Computed values

Compound, Symmetry, expt., Theory, Volume [Å³ per atom]
Hf(CN2)2, "P42/mnm, #136", -, DFT-r2SCAN, 17
TaCr2, Fd-3m, TaCr2 (P63/mmc): volume 14.11 Å³/atom (diffraction), DFT-r2SCAN, 14
Fe2Co2BAs2, "I4/m, #87", -, DFT-r2SCAN, 12
InAlSiO5, "Pnma, #62", -, DFT-r2SCAN, 11
La7PmBi7IO32, P2, -, DFT-r2SCAN, 15
K2MnPt9Si5, C2, -, DFT-PBEsol, 18
Ge2Sb, "C2/m, #12", -, DFT-r2SCAN, 28
silver thorium fluoride Ag2ThF6, "P-62m, #189", -, r²SCAN+rVV10, 14